First-principles data

Compound, Space group, System, Theory, Remark, Result, measured
Pb₂TiTaO₆, P4/mmm, "ε_[110] = +0.8%, uniaxial", PBEsol, -, cell volume per atom 13 A^3/atom, -
GaAl₂PAs₂, P3m1, -, PBE, -, formation energy per atom -0.5 eV atom⁻¹, -
rutile MgF₂, P4₂/mnm, -, HSE06@PBE, -, computed energy band gap 9.1 eV, band gap = 12.4 eV (reflectance)
Ag₆GeMoS₈, Pm, -, PBE, doubtful, reciprocal of the direction-averaged inverse hole effective mass 0.761 m0, -